## Hf2AlN (R-3m, No. 166)
PET-OMat-S (machine-learned potential) results
mean atomic volume: 15.9 Å³/atom

## Zr2Rh2InGa (Amm2, No. 38)
r²SCAN results
mean atomic volume: 17.8 Å³/atom

## Nb2IrAl3 (P63/mmc)
GGA-PBEsol results
mean atomic volume: 15.3 Å³/atom

## K2UBr6 (Fm-3m, No. 225)
r²SCAN results
mean atomic volume: 36.1 Å³/atom

## SnP2 (Pa-3, No. 205)
r²SCAN results
mean atomic volume: 21.0 Å³/atom

## ZnIn2S4 (P63mc, No. 186)
LDA results
mean atomic volume: 21.7 Å³/atom
experiment: volume 22.63 Å³/atom (diffraction)

## Pd6Al (R-3, No. 148)
r²SCAN results
mean atomic volume: 14.7 Å³/atom

## HfNbTa6C4 (Cm, No. 8)
GGA-PBEsol results
mean atomic volume: 13.9 Å³/atom